Calculated properties

trirutile-type MgTa₂O₆; SevenNet-l3i5 (machine-learned potential); atomic volume 11.8 A^3/atom [experiment: volume = 11.38 Å³/atom (diffraction)]
SnO2 (P3221); SevenNet-l3i5 (machine-learned potential); atomic volume 18.0 A^3/atom [experiment: SnO2 (P42/mnm): volume = 11.91 Å³/atom (diffraction)]
AgInTe₂ (R3m); DFT-PBE; atomic volume 35.2 A^3/atom [experiment: AgInTe2 (I-42d): volume = 33.02 Å³/atom (diffraction)]
rock-salt CaSe; PET-MAD-S 1.6 (machine-learned potential); atomic volume 26.2 A^3/atom
rutile IrO₂; PET-OMat-S (machine-learned potential); atomic volume 11.0 A^3/atom [experiment: volume = 10.68 Å³/atom (diffraction)]
In₃AlP₃As (Cm); SevenNet-l3i5 (machine-learned potential); atomic volume 25.7 A^3/atom
Li2HCl (R-3m); PET-MAD-S 1.6 (machine-learned potential); atomic volume 13.2 A^3/atom
Na2TaNbO6 (R3); MACE-MPA-0+D3(BJ) (machine-learned potential); atomic volume 13.0 A^3/atom
WCrSi₄ (C2/m); DFT-PBEsol; atomic volume 12.6 A^3/atom
Al₆AsP₂Sb₃ (Cm); DFT-PBE; atomic volume 25.7 A^3/atom
Cu2In2HfSnO8 (Imm2); DFT-PBEsol; atomic volume 12.7 A^3/atom
Cu3TaSe2S2 (Cmm2); PET-OMat-S (machine-learned potential); atomic volume 22.2 A^3/atom
CdMgZn₄Se₆ (P3m1); SevenNet-0 (machine-learned potential); atomic volume 25.2 A^3/atom
Fe₇WNi₂ (Amm2); PET-OMat-S (machine-learned potential); atomic volume 11.8 A^3/atom
Cs₂AgTiF₆ (Fm3̄m); SevenNet-l3i5 (machine-learned potential); atomic volume 22.6 A^3/atom
WSnTe₂Se₂ (P1̄); optB88-vdW; atomic volume 30.3 A^3/atom
ordered Al₀.₅Ga₀.₅P (P4̄m2); DFT-PBEsol; atomic volume 20.6 A^3/atom
high tridymite (SiO₂); DFT (LDA); atomic volume 17.0 A^3/atom [experiment: volume = 15.23 Å³/atom (diffraction)]
BeZn₃S₄ (P4̄3m); DFT-PBE; atomic volume 18.6 A^3/atom
Co2B (I4/mcm); DFT-PBE; atomic volume 8.7 A^3/atom [experiment: volume = 8.85 Å³/atom (diffraction)]
L11 PtCu (R-3m); MACE-MPA-0 (machine-learned potential); atomic volume 14.0 A^3/atom
Al7InGa2As4Sb6 (Pm); PET-MAD-S 1.6 (machine-learned potential); atomic volume 27.2 A^3/atom
SnSiGeO₆ (P1); DFT-PBEsol; atomic volume 14.4 A^3/atom
M'-YTaO₄; DFT-PBE; atomic volume 12.6 A^3/atom [experiment: volume = 12.25 Å³/atom (diffraction)]